Computed values

formula & space group & system & theory & remark & mean atomic volume [Å^3/atom] & experiment \\
\hline
WMo & Cmmm & +0.5% uniaxial strain along [001] & EAM (force field) & - & 15.9 & - \\
orthorhombic CsGd₂Ag₃Te₅ & Cmcm, no. 63 & - & PBE+U & - & 32.4 & volume 31.20 Å³/atom (293 K, diffraction) \\
rhombohedral La₂V₆Co₁₁ & R-3m, no. 166 & - & DFT-PBE & - & 13.7 & - \\
h-magnesium monoxide & P6₃/mmc, no. 194 & - & MACE-MPA-0 (machine-learned potential) & - & 11.2 & MgO (Fm-3m): volume 9.44 Å³/atom (diffraction) \\
Ge2SiN4 & Pm & -2% uniaxial strain along [010] & DFT (LDA) & - & 11.4 & - \\
Nb2CN & P3m1 & - & PET-OMAD-S (machine-learned potential) & doubtful: it relaxed to a cell whose proportions differ from the given one's by over 8% & 13.4 & - \\
monoclinic TaVH & Cm, no. 8 & - & DFT-PBE & - & 11.4 & - \\
monoclinic W₂Nb₂GeSi₇ & Pm, no. 6 & - & MACE-MPA-0 (machine-learned potential) & - & 14.2 & - \\
cubic AlAg₃ & Pm-3m, no. 221 & - & EAM (force field) & - & 16.9 & - \\
monoclinic IrPtSi₂ & P2₁/m, no. 11 & +1.5% biaxial strain parallel to (001) & DFT-PBE & - & 15.2 & - \\
orthorhombic RuCo₃Si₈ & Cmmm, no. 65 & - & DFT-PBEsol & - & 13.1 & - \\
monoclinic InAl₅P₆ & Cm, no. 8 & - & DFT-r2SCAN & - & 21.3 & - \\
monoclinic Hg₈Se₂Te₃S₃ & Pm, no. 6 & - & MACE-MPA-0 (machine-learned potential) & - & 31.8 & - \\
CdCl2-type cobalt dichloride & - & under uniaxial strain of -0.8% in the [11-20] direction & vdW-DF-cx & - & 18.9 & unstrained CoCl2 (R-3m): volume 21.09 Å³/atom (diffraction) \\
Yb2Ti2O7 & Fd-3m & - & DFT-r2SCAN & - & 11.3 & volume 11.68 Å³/atom (diffraction) \\
paraelectric lithium metatantalate & - & - & r2SCAN+D3(BJ) & - & 10.5 & LiTaO3 (R3c): volume 10.56 Å³/atom (diffraction) \\
orthorhombic SnGeSi₂O₈ & Immm, no. 71 & P = 9 GPa & DFT-PBEsol & - & 9.0 & - \\
trigonal W₂Re₂S₅Se₃ & P3m1, no. 156 & - & PBE+D3(BJ) & - & 17.9 & - \\
monoclinic SnGe₃Te₄ & Pm, no. 6 & - & rev-vdW-DF2 & - & 29.1 & - \\
tetragonal Cu₂ZnPbS₄ & I-4, no. 82 & - & PET-OMAD-S (machine-learned potential) & - & 20.1 & - \\
hexagonal In₂SeS & P-6m2, no. 187 & P = 1 GPa & PET-MAD-S 1.6+D3(BJ) (machine-learned potential) & - & 26.9 & - \\
orthorhombic TaRe & Cmmm, no. 65 & under uniaxial strain of +1% in the [010] direction & DFT (LDA) & - & 15.7 & - \\
trigonal MgCd₂BeS₄ & P3m1, no. 156 & - & DFT-PBEsol & - & 21.6 & - \\
cubic Ni₂₁B₆Ge₂ & Fm-3m, no. 225 & - & DFT-PBE & - & 9.9 & - \\
rosiaite-type lead metaantimonate & - & P = 1.5 GPa & revPBE & - & 15.2 & PbSb2O6 (P-31m) at ambient pressure: volume 14.49 Å³/atom (diffraction) \\
rhombohedral SnSi₇C₈ & R3m, no. 160 & - & PET-OMat-S (machine-learned potential) & - & 11.2 & - \\
trigonal TiZr₂N₃ & P-3m1, no. 164 & - & TPSS & - & 11.3 & - \\
B2PN & P-4m2 & - & DFT-PBEsol & - & 8.6 & - \\
hexagonal SiO₂ (silicon(IV) oxide) & P6₂22, no. 180 & +2% biaxial strain parallel to (10-10) & non-SCC DFTB (tight binding) & - & 13.2 & unstrained SiO2 (P6222): volume 13.23 Å³/atom (diffraction) \\
orthorhombic molybdic oxide & - & - & rev-vdW-DF2 & - & 12.8 & volume 12.69 Å³/atom (diffraction) \\
AlInGa4P4As2 & Cm & - & MACE-MPA-0 (machine-learned potential) & - & 22.6 & - \\
hcp Ag & P63/mmc & -1.2% biaxial strain in the (10-10) plane & DFT-PBEsol & - & 16.5 & unstrained Ag (P63/mmc): volume 17.81 Å³/atom (diffraction) \\